DFT results

Within SevenNet-l3i5 (machine-learned potential), RuCaBa₂O₆ in I4/m, no. 87 (remark: not the ground state; without LO-TO splitting) is found to have an ω_max(Γ) of 700 cm⁻¹.
GaBNSb in Pmc2₁, no. 26 was studied in PET-OMat-S (machine-learned potential) (remark: without LO-TO splitting), where its ω_max(Γ) equals 1121 cm⁻¹.
Within DFT-r2SCAN, SnAg₂MgTe₄ in I-4, no. 82 (-2.4% uniaxial strain along [100]) (remark: without LO-TO splitting) is found to have an ω_max(Γ) of 249 cm⁻¹.
Within DFT-r2SCAN, Mo4Cr in I4/m (remark: without LO-TO splitting) is found to have an ω_max(Γ) of 275 cm⁻¹.
Within DFT-PBEsol, GaNi₂Pd in P4/mmm, no. 123 (remark: without LO-TO splitting) is found to have an ω_max(Γ) of 267 cm⁻¹.
calcium oxide (+1% biaxial strain in the (110) plane) was studied in PET-OMat-S+D3(BJ) (machine-learned potential) (remark: without LO-TO splitting), where its ω_max(Γ) equals 274 cm⁻¹. In experiments on unstrained CaO (Fm-3m), the highest zone-centre phonon is 311 cm⁻¹.
Within PET-MAD-S 1.6 (machine-learned potential), Ge₂SiC in P3m1, no. 156 (remark: without LO-TO splitting) is found to have an ω_max(Γ) of 764 cm⁻¹.
AlPt₂Sc₃ in Immm, no. 71 (-1% biaxial strain in the (001) plane) was studied in DFT-r2SCAN (remark: without LO-TO splitting), where its ω_max(Γ) equals 376 cm⁻¹.
Mg₄CsPAs₂ in P4/mmm, no. 123 (at 3 GPa) was studied in HISS (remark: without LO-TO splitting), where its ω_max(Γ) equals 346 cm⁻¹.
Within CHGNet 0.3.0 (machine-learned potential), ordered Sn₀.₁₂₅Ge₀.₁₂₅Si₀.₇₅ in Pm, no. 6 (+1.5% shear strain between [100] and [001]) (remark: without LO-TO splitting) is found to have an ω_max(Γ) of 380 cm⁻¹.
ordered NaIn₀.₅Ga₀.₅S₂ in I-4, no. 82 was studied in PET-OMAD-S (machine-learned potential) (remark: without LO-TO splitting), where its ω_max(Γ) equals 349 cm⁻¹.
Within DFT-r2SCAN, ordered LaBr₂I₀.₅Cl₀.₅ in Amm2, no. 38 (at 2 GPa) (remark: without LO-TO splitting) is found to have an ω_max(Γ) of 206 cm⁻¹.
Within DFT-PBEsol, PtCu₄Hf in F-43m, no. 216 (remark: without LO-TO splitting) is found to have an ω_max(Γ) of 362 cm⁻¹.
Sr₃SbBr₃ in Pm-3m, no. 221 was studied in SG4 (remark: without LO-TO splitting), where its ω_max(Γ) equals 163 cm⁻¹.
Within DFT-PBEsol, rubidium germanide in P-62m, no. 189 (remark: without LO-TO splitting) is found to have an ω_max(Γ) of 349 cm⁻¹.
InAgHf₂ in P4/mmm, no. 123 was studied in DFT-PBEsol (remark: without LO-TO splitting), where its ω_max(Γ) equals 163 cm⁻¹.
Within DFT-PBEsol, SiGe in P21 (remark: without LO-TO splitting) is found to have an ω_max(Γ) of 472 cm⁻¹. As measured, Si0.5Ge0.5 (diamond-type random alloy, Fd-3m) has a highest zone-centre phonon of 490 cm⁻¹ (film, 300 K, Raman scattering).
Within rVV10, tin monoxide in Pmn2₁, no. 31 (+2% biaxial strain in the (001) plane) (remark: without LO-TO splitting) is found to have an ω_max(Γ) of 461 cm⁻¹.
BiZnAsSe in R3m, no. 160 (on the lattice of ZnInAsSe) was studied in DFT-r2SCAN (remark: without LO-TO splitting), where its ω_max(Γ) equals 253 cm⁻¹.
Within rVV10, BiS2 in C2/m (remark: without LO-TO splitting) is found to have an ω_max(Γ) of 457 cm⁻¹.
CuRh in Pm-3m, no. 221 was studied in MACE-MPA-0 (machine-learned potential) (remark: without LO-TO splitting), where its ω_max(Γ) equals 212 cm⁻¹.
BaGeAs₂O₈ in C2/m, no. 12 (-1% biaxial strain in the (001) plane) was studied in DFT-PBEsol (remark: without LO-TO splitting), where its ω_max(Γ) equals 902 cm⁻¹.
w-boron arsenide (-0.5% biaxial strain in the (10-10) plane) was studied in DFT-r2SCAN (remark: without LO-TO splitting), where its ω_max(Γ) equals 720 cm⁻¹. Experimentally, unstrained BAs (zinc blende, F-43m) has a highest zone-centre phonon of 698 cm⁻¹ (single crystal, 294 K, Raman spectroscopy).
Within PET-OMat-S (machine-learned potential), Ti4Fe in I4/m (at 3 GPa) (remark: without LO-TO splitting) is found to have an ω_max(Γ) of 285 cm⁻¹.
Within vdW-DF-cx, ordered Cs₂Te₀.₅Se₀.₅ in P4/mmm, no. 123 (remark: without LO-TO splitting) is found to have an ω_max(Γ) of 103 cm⁻¹.
Within DFT-PBEsol, PtCoBaP₂ in I-4m2, no. 119 (on the lattice of BaCoNiP2) (remark: without LO-TO splitting) is found to have an ω_max(Γ) of 394 cm⁻¹.
VAg₂KO₄ in I-42m, no. 121 was studied in AM05 (remark: without LO-TO splitting), where its ω_max(Γ) equals 762 cm⁻¹.
NiCu₂Ir₂ in C2/m, no. 12 was studied in DFT-PBEsol (remark: doubtful: it relaxed to a cell whose proportions differ from the given one's by over 8%; without LO-TO splitting), where its ω_max(Γ) equals 281 cm⁻¹.
Within DFT-r2SCAN, TaCs₃S₂Se₂ in Fmm2, no. 42 (-2% biaxial strain in the (001) plane) (remark: without LO-TO splitting) is found to have an ω_max(Γ) of 433 cm⁻¹.
Zn₃Hg₂CdTe₆ in Pmm2, no. 25 was studied in Stillinger-Weber (force field) (remark: without LO-TO splitting), where its ω_max(Γ) equals 268 cm⁻¹.
Cu2MgSnSe4 in I-42m was studied in DFT-PBEsol (remark: without LO-TO splitting), where its ω_max(Γ) equals 293 cm⁻¹.
Ga₂CuLiSe₄ in I-42m, no. 121 was studied in DFT-r2SCAN (remark: without LO-TO splitting), where its ω_max(Γ) equals 380 cm⁻¹.